Calculated properties

| formula | symmetry | system | theory | remark | result | measured |
|---|---|---|---|---|---|---|
| Sr2RhCoSi2 | P-4m2 | - | PBEsol | - | elastic stiffness constant C33 30.30 GPa; elastic stiffness constant C44 22.82 GPa; VRH Poisson's ratio 0.189 | - |
| HfOsAs | P-62m | (10-10) slab, 5.6 Å thick | PBEsol | - | mean nearest-neighbour (NN) spacing 2.531 Å; slab thickness between the outermost nuclei 4.218 Å; smallest interatomic separation 2.435 Å | - |
| TaMn2Ga | P4/mmm | Sc substituting for Ta (ScTa), substitution level 1/8 | PBEsol+DMFT | - | long-time d-shell moment in the paramagnet (maximum over sites) 1.454 μ_B; largest instantaneous d-electron local moment 2.376 μ_B | - |
| IrSnSe | P21/c | P substituting for Sn (PSn), substitution level 1/12 | SG4 | doubtful: it includes the strain energy of another functional's geometry | ΔE_sub 0.9 eV | - |
| Ni5In | Cmmm | (100) slab, 5.5 Å thick | AM05 | - | net spin moment 0.3 Bohr magnetons per atom | - |
| PtAl8 | I4/mmm | neutral Al vacancy (next to 11 Al and 1 Pt), 27-atom cell, Al-rich | PBEsol | doubtful | formation enthalpy 0.8 eV | - |
| LiZnCl3 | Cmc21 | sheet, 3 layers | LDA | - | hole conductivity effective mass (directional harmonic mean) 3.138 m_0 | - |
| TlSe-type In0.5Ga0.5Te | - | Cd substituting for In (CdIn), substitution level 1/8 | r²SCAN+SOC | doubtful: it includes the strain energy of another functional's geometry | ΔE_sub 0.6 eV | - |
| Ti3CoZn2 | P4/mmm | Ni substituting for Co, 1 in 4 | revTPSS | doubtful: it includes the strain energy of another functional's geometry | ΔE_sub 0.0 eV | - |
| ordered In0.8Ga0.2As | R3m | (11-20) slab, 6.4 Å thick | PET-OMAD-S (machine-learned potential) | - | specific surface energy 0.5 J/m2 | - |
| MgZn3SSe3 | P3m1 | (11-20) slab, 4.0 Å thick | HSEsol | - | calculated smallest direct gap 3.899 eV | - |
| ErCuSi | P63/mmc | neutral Si-on-Cu antisite defect (SiCu), 24-atom supercell, elemental reference states | PBEsol | - | formation enthalpy -0.3 eV | - |
| CoBr2 (cobalt bromide) | P-3m1 | nanosheet, 1-layer-thick film | rVV10 | - | electron affinity χ 5.8 eV | - |
| ZrCd3 | Pm-3m | (111) slab, 7.5 Å thick | LDA | doubtful: it includes the strain energy of another functional's geometry | specific surface energy 1.4 J/m2 | - |
| InGa2As3 | P1 | Pb substituting for In (PbIn), substitution level 1/6 | PBEsol+D3 | doubtful: it includes the strain energy of another functional's geometry | ΔE_sub 1.0 eV | - |
| Sr2AgCu3Sb4 | P-4m2 | neutral Cu-site vacancy (VCu) (4-fold site), 30-atom supercell, elemental reference states | PBEsol | - | formation enthalpy 0.3 eV | - |
| D019 Fe3Ge | - | - | PBEsol | - | cell length a 5.056 Å; unit cell dimension c 4.143 Å | a = 5.175, c = 4.226 Å |
| TiNi2ZnAl4 | I4/mmm | Zr substituting for Ti, 1 in 4 | r²SCAN+SOC | - | DOS near E_F (about ±0.4 eV) 0.401 states/eV per atom | - |
| HfZr2S6 | P-31m | - | LDA | doubtful: it includes the strain energy of another functional's geometry | formation enthalpy -1.7 eV per atom | - |
| WTiSiGe3 | C2 | - | PET-MAD-S 1.6 (machine-learned potential) | - | bulk modulus B 153 GPa | - |
| Ga2B3P5 | Imm2 | Si substituting for P (SiP) (next to 1 B), substitution level 1/15 | HSE06 | doubtful: it includes the strain energy of another functional's geometry | ΔE_sub 1.6 eV | - |
| Mg2Y3 | P4/mmm | neutral Y interstitial, 40-atom cell | HSE06 | - | DOS near E_F (about ±0.4 eV) 0.923 states/eV per atom | - |
| Ca2Ir2Ni | Immm | - | r²SCAN | - | DOS near E_F (about ±0.2 eV) 0.491 states/eV per atom | - |
| Ca3Pd2Au | Cmmm | (010) slab, 14.8 Å thick | MS-B86bl | doubtful | DOS near E_F (about ±0.2 eV) 0.360 states/eV per atom | - |